Calculated properties

We ran DFT (PBEsol) on orthorhombic Ta₅NbC₆ (space group Pmmm, No. 47) and found that its length of lattice vector a is 3.139 Å, its lattice parameter b is 4.443 Å, its cell length c is 9.419 Å, its mass per unit volume is 13.52 g/cm3, its avg. NN distance r_NN is 2.215 Å and its shortest center-to-vertex distance in the Ta coordination polyhedron is 2.210 Å.

We ran r2SCAN meta-GGA on tetragonal MgCr₂O₄ (magnesium chromite) (space group I4₁/amd, No. 141) ((001) plane strained biaxially by +1%) and found that its length of lattice vector a is 5.985 Å, its cell length c is 8.149 Å, its mass per unit volume is 4.376 g/cm3, its avg. NN distance r_NN is 1.977 Å, its shortest center-to-vertex distance in the Mg coordination polyhedron is 1.969 Å and its maximum distance from Mg to its first-shell neighbors is 1.969 Å. In the lab, unstrained MgCr2O4 (I41/amd) shows a = 5.892, c = 8.317 Å (diffraction). In the lab, unstrained MgCr2O4 (spinel, Fd-3m) shows a density of 4.43 g/cm³ (calculated X-ray density).

We ran PBE+D3(BJ) on 2H-tungsten diselenide (space group P6₃/mmc, No. 194) ((0001) plane strained biaxially by +1.2%) and found that its length of lattice vector a is 3.320 Å, its cell length c is 12.73 Å, its mass per unit volume is 9.340 g/cm3, its avg. NN distance r_NN is 2.543 Å, its shortest center-to-vertex distance in the W coordination polyhedron is 2.543 Å and its maximum distance from W to its first-shell neighbors is 2.543 Å. In the lab, unstrained WSe2 (P63/mmc) shows a = 3.3 Å and a density of 9.2 g/cm³.

We ran DFT (PBEsol) on HfTi3N2 (space group Amm2) (+1% uniaxial strain along [010]) and found that its length of lattice vector a is 3.060 Å, its lattice parameter b is 7.020 Å, its cell length c is 7.196 Å, its mass per unit volume is 7.523 g/cm3, its avg. NN distance r_NN is 2.090 Å and its shortest center-to-vertex distance in the N coordination polyhedron is 2.067 Å.

When monoclinic Cd₃SeTe₂ (space group Cm, No. 8) is calculated with DFT (PBEsol), the length of lattice vector a is 14.91 Å, the lattice parameter b is 4.506 Å, the cell length c is 12.67 Å, the mass per unit volume is 5.787 g/cm3, the avg. NN distance r_NN is 2.724 Å and the lattice angle β of the conventional cell is 115.1 deg.

When HoFe3Ge2 (space group P6/mmm) is calculated with DFT (PBE), the length of lattice vector a is 5.209 Å and the cell length c is 3.864 Å.

When cubic zinc(II) sulfide is calculated with r2SCAN meta-GGA, the length of lattice vector a is 5.387 Å, the mass per unit volume is 4.140 g/cm3, the avg. NN distance r_NN is 2.333 Å, the shortest center-to-vertex distance in the Zn coordination polyhedron is 2.333 Å and the maximum distance from Zn to its first-shell neighbors is 2.333 Å. Measurements on it find a = 5.423 Å (zincblende, 298 K) and a density of 4 g/cm³ (sphalerite, natural, 1.18 wt% Fe).

We ran r2SCAN meta-GGA on CdZn3Se2Te2 (space group Pm) and found that its length of lattice vector a is 5.965 Å, its lattice parameter b is 4.226 Å, its cell length c is 8.551 Å, its mass per unit volume is 5.559 g/cm3, its avg. NN distance r_NN is 2.535 Å and its lattice angle β of the conventional cell is 90.25 deg.